DFT results

We ran GGA-PBEsol on ZrS2 (zirconium sulfide) (No. 14) (+2.4% biaxial strain in the (001) plane) and found that its V/N is 20 Å³ per atom.
We ran PBE+D3 on BiGaO3 (bismuth gallium oxide) (No. 167) and found that its V/N is 12 Å³ per atom.
When Al2 Br1 P1 (No. 8) is calculated with PBE+D3(BJ), the V/N is 26 Å³ per atom.
We ran GGA-PBE on MgMnZnN3 (magnesium manganese zinc nitride) (No. 9) (-2.4% biaxial strain in the (100) plane) and found that its V/N is 11 Å³ per atom.
We ran PET-OMAD-S+D3(BJ) (machine-learned potential) on Bi2 S1 Te2 (No. 160) and found that its V/N is 29 Å³ per atom. When Bi2 S1 Te2 (R-3m) is measured, the volume is 32.48 Å³/atom (diffraction).
We ran GGA-PBEsol on Ge1 N8 Pb3 Si2 (No. 6) and found that its V/N is 14 Å³ per atom.
When Pd (No. 227) is calculated with MEAM (force field), the V/N is 16 Å³ per atom. As measured, Pd (Fm-3m) has a volume of 14.75 Å³/atom (diffraction).
When TbNi9Al2 (I41/amd) is calculated with GGA-PBE, the V/N is 13 Å³ per atom.